Simulation summary

Ge3ScGaTe6 (R3m) | r2SCAN+rVV10 (remark: without LO-TO splitting) | highest-frequency Γ mode without LO–TO splitting 251 1/cm
YbHgSn (P63mc), +2% (0001) biaxial strain | r²SCAN (remark: without LO-TO splitting) | highest-frequency Γ mode without LO–TO splitting 126 1/cm
BaGe2F6 (Immm) | PBEsol (remark: without LO-TO splitting) | highest-frequency Γ mode without LO–TO splitting 366 1/cm
WFe2Ni (P4/mmm), pressure: 7.5 GPa | r²SCAN (remark: without LO-TO splitting) | highest-frequency Γ mode without LO–TO splitting 294 1/cm
RbTcF6 (Fm-3m), +2% biaxial strain in the (110) plane | WC (remark: without LO-TO splitting) | highest-frequency Γ mode without LO–TO splitting 656 1/cm
In2Al2As3Sb (R3m), [1-100] axis strained uniaxially by +1% | PBEsol (remark: without LO-TO splitting) | highest-frequency Γ mode without LO–TO splitting 345 1/cm
CdZn4SeTe4 (R3m), -2.4% (10-10) biaxial strain | r²SCAN (remark: without LO-TO splitting) | highest-frequency Γ mode without LO–TO splitting 229 1/cm
NbRuCo2 (P4/mmm), in the VRuCo2 lattice | PBEsol (remark: without LO-TO splitting) | highest-frequency Γ mode without LO–TO splitting 303 1/cm
Ga2Al2BN5 (R3m) | PET-OMAD-S (machine-learned potential) (remark: without LO-TO splitting) | highest-frequency Γ mode without LO–TO splitting 1100 1/cm
Hf3TiPd2 (P4mm), -1.6% (001) biaxial strain | MACE-MPA-0 (machine-learned potential) (remark: without LO-TO splitting) | highest-frequency Γ mode without LO–TO splitting 237 1/cm
MgHgS2 (P3m1) | SevenNet-0 (machine-learned potential) (remark: without LO-TO splitting) | highest-frequency Γ mode without LO–TO splitting 327 1/cm
chalcopyrite AgInTe2, ε = +2.25% along [110], all other strain components zero | r²SCAN (remark: without LO-TO splitting) | highest-frequency Γ mode without LO–TO splitting 159 1/cm; vs experimental value: unstrained AgInTe2 (I-42d): highest zone-centre phonon 168 cm⁻¹ (far-infrared reflectivity)
ZnAl2Se4 (P-42m) | PBEsol+U (remark: without LO-TO splitting) | highest-frequency Γ mode without LO–TO splitting 403 1/cm
Zr2CuP (Amm2) | PET-OMat-S (machine-learned potential) (remark: without LO-TO splitting) | highest-frequency Γ mode without LO–TO splitting 338 1/cm
TaPd5 (C2/m) | MACE-MPA-0 (machine-learned potential) (remark: without LO-TO splitting) | highest-frequency Γ mode without LO–TO splitting 197 1/cm
RuAsTe (P21/c) | PBEsol (remark: without LO-TO splitting) | highest-frequency Γ mode without LO–TO splitting 302 1/cm
TiS (P63/mmc), -0.8% (10-10) biaxial strain | HSE06 (remark: without LO-TO splitting) | highest-frequency Γ mode without LO–TO splitting 362 1/cm
Al3PAsSb (C222) | PET-OMat-S (machine-learned potential) (remark: without LO-TO splitting) | highest-frequency Γ mode without LO–TO splitting 396 1/cm
CdZnSn2As4 (I-4) | MACE-MPA-0 (machine-learned potential) (remark: without LO-TO splitting) | highest-frequency Γ mode without LO–TO splitting 217 1/cm
B4PAsSb2 (Pmm2) | PBEsol (remark: without LO-TO splitting) | highest-frequency Γ mode without LO–TO splitting 699 1/cm
HfFeIrIn (F-43m) | PET-OMat-S (machine-learned potential) (remark: without LO-TO splitting) | highest-frequency Γ mode without LO–TO splitting 197 1/cm
NaZnSH (R-3m) | PBEsol (remark: without LO-TO splitting) | highest-frequency Γ mode without LO–TO splitting 1630 1/cm
FeCr2S4 (C2/m), pressure: 12 GPa | PBEsol (remark: without LO-TO splitting) | highest-frequency Γ mode without LO–TO splitting 486 1/cm; vs experimental value: FeCr2S4 (cubic spinel, Fd-3m) at ambient pressure: highest zone-centre phonon 380 cm⁻¹ (single crystal, FIR reflectivity)
N (C2221), pressure: 3 GPa | HSE06+D3 (remark: without LO-TO splitting) | highest-frequency Γ mode without LO–TO splitting 2565 1/cm; vs experimental value: N2 (Pa-3) at ambient pressure: highest zone-centre phonon 2328 cm⁻¹ (Raman)